Calculated properties

r2SCAN predicts that KBO2 [R-3c] has a theoretical E_gap of 4.81 eV.

HSE06 gives rhombohedral HoCu3Br6 [R3] (remark: 4f levels left out) a theoretical E_gap of 3.96 eV.

In the lab, BaTeO3 (P21/m) shows a band gap of 3.7 eV (powder, diffuse reflectance). G0W0 with spin-orbit coupling gives BaTeO3 [Ama2] a theoretical E_gap of 4.55 eV.

In the lab, AgInGeSe4 (tetragonal) shows a band gap of 1.58 eV. r2SCAN gives tetragonal AgInGeSe4 [I-4] a theoretical E_gap of 1.36 eV.

r2SCAN+rVV10 gives orthorhombic SrRuH8 [Pmmn] a theoretical E_gap of 3.10 eV.

HSE06 predicts that monoclinic MoO2Br2 (molybdenum dibromide dioxide) [Cc] has a theoretical E_gap of 2.19 eV.

HSE06 gives α-beryllium sulfate a theoretical E_gap of 9.14 eV.

HSE06 predicts that tetragonal BaZnSiO4 (barium zinc orthosilicate) [I-4] has a theoretical E_gap of 5.64 eV.

HSE06 predicts that InAlSb2 [R3m] has a theoretical E_gap of 1.17 eV.

HSE06+D3 predicts that monoclinic ordered Sn0.5Ge0.5I2 [P2/c] has a theoretical E_gap of 2.25 eV.

When ZnIn2Te4 (I-4) is measured, the band gap is 1.4 eV (roughly, a direct gap, at an unstated temperature, by optical absorption). HSE06 gives defect chalcopyrite zinc indium telluride a theoretical E_gap of 1.73 eV.

DD-r2SCANH with spin-orbit coupling predicts that monoclinic KZnAsO4 [Cc] has a theoretical E_gap of 7.29 eV.

r2SCAN+rVV10 predicts that tetragonal PbAlI5 [P4/n] has a theoretical E_gap of 2.43 eV.

HSE06 predicts that K3RhCl6 [P21/c] has a theoretical E_gap of 3.59 eV.

In experiments on Cs3Bi2Cl9 (Pnma), the optical gap is 3.02 eV (UV-vis absorption). HSE06 predicts that trigonal Cs3Bi2Cl9 (cesium nonachlorodibismuthate) [P-3m1] has a theoretical E_gap of 3.84 eV.

HSE06 gives BaH2S2 [Cmc21] a theoretical E_gap of 4.41 eV.

HSE06 gives tetragonal Mn2ThSe4 [I422] a theoretical E_gap of 1.54 eV.

r2SCAN gives orthorhombic Ca5MgTi6O18 [Pmc21] a theoretical E_gap of 2.91 eV.

HSE06 predicts that orthorhombic K2TiS3 [Cmcm] has a theoretical E_gap of 2.10 eV.

r2SCAN gives rhombohedral ZnHf(BO3)2 [R-3] a theoretical E_gap of 5.26 eV.

HSE06 predicts that orthorhombic MgHSCl [Pmn21] has a theoretical E_gap of 4.91 eV.

As measured, Li2SrGeS4 (I-42m) has a band gap of 3.75 eV (powder, optical absorption edge). HSE06 gives tetragonal Li2SrGeS4 [I-42m] a theoretical E_gap of 3.12 eV.

HSE06 gives orthorhombic RbCdZrF7 [Cmcm] a theoretical E_gap of 7.55 eV.

DD-r2SCANH with spin-orbit coupling predicts that monoclinic Cu2ZrBr6 [Cm] has a theoretical E_gap of 3.61 eV.